Within HSE06, RbIn4BrCl4 (P4) is found to have a theoretical Eg (direct) of 2.49 eV. Li2TiO3 (lithium metatitanate) (#36) was studied in HSE06, where its theoretical Eg (direct) equals 5.87 eV. In experiments on CdSnP2 (I-42d), the band gap is 1.16 eV (300 K, reflectance spectra). chalcopyrite cadmium tin phosphide was studied in HSE06, where its theoretical Eg (direct) equals 1.15 eV. As measured, V2O5 (Pmmn) has a smallest direct gap of 2.3 eV (powder, diffuse reflectance). Within HSE06, V2O5 (vanadium(V) oxide) (#85) is found to have a theoretical Eg (direct) of 2.70 eV. In experiments on Tl2S (R-3), the band gap is 1.2 eV. Within HSE06, Tl2S (thallous sulfide) (#157) is found to have a theoretical Eg (direct) of 1.60 eV and a theoretical Eg^SOC of 1.24 eV. Within HSE06, K2NiP2 (Cmcm) is found to have a theoretical Eg (direct) of 1.84 eV. Within HSE06, BiCl3 (bismuth trichloride) (#62) is found to have a theoretical Eg (direct) of 4.53 eV. TaO(PO4) (Cc) was studied in HSE06, where its theoretical Eg (direct) equals 5.37 eV and its crystal density equals 5.33 g/cm3. Within HSE06, ordered Ga0.5Al0.5N (#156) is found to have a theoretical Eg (direct) of 4.29 eV. In the lab, ZnF2 (P42/mnm) shows a band gap of 7.0 eV. Within HSE06, ZnF2 (zinc difluoride) (#87) is found to have a theoretical Eg (direct) of 6.53 eV. Within HSE06, Rb3GeS3 (C2/m) is found to have a theoretical Eg (direct) of 3.42 eV. Within HSE06, Ba2PbCeO6 (R-3) is found to have a theoretical Eg (direct) of 3.73 eV. Within r²SCAN, ilmenite-type sodium bismuthate(V) is found to have a theoretical Eg (direct) of 1.86 eV. Within HSE06, AuKTe (#51) is found to have a theoretical Eg (direct) of 1.25 eV. Within HSE06, TaHf2O2N3 (#63) is found to have a theoretical Eg (direct) of 3.02 eV. Within r²SCAN, Ga2BeI4 (#4) is found to have a theoretical Eg (direct) of 2.88 eV. Within HSE06, Ga2InAsP2 (#8) is found to have a theoretical Eg (direct) of 1.76 eV. LaTlO2 (#166) was studied in HSE06, where its theoretical Eg (direct) equals 2.84 eV. SnLi2Cl6 (#162) was studied in r2SCANh, where its theoretical Eg (direct) equals 3.48 eV and its crystal density equals 2.97 g/cm3. Within r²SCAN, CsNbN2 (I-42d) is found to have a theoretical Eg (direct) of 2.12 eV. BiThO6I (#7) was studied in HSE06, where its theoretical Eg (direct) equals 3.77 eV and its theoretical Eg^SOC equals 3.53 eV. Measurements on MnTe (P63/mmc) find a smallest direct gap of 1.3 eV (NiAs type, approximate). Within HSE06, alpha-manganese(II) telluride is found to have a theoretical Eg (direct) of 2.14 eV. In the lab, NaBF4 (Cmcm) shows a density of 2.47 g/cm³ (orthorhombic). orthorhombic sodium fluoroborate was studied in HSE06, where its theoretical Eg (direct) equals 10.47 eV, its crystal density equals 2.47 g/cm3 and its signed distance to the hull of all other phases (positive above) equals -192 meV/atom. ScHBrCl (#36) was studied in HSE06+D3, where its theoretical Eg (direct) equals 3.92 eV, its crystal density equals 3.83 g/cm3 and its signed distance to the hull of all other phases (positive above) equals 2 meV/atom.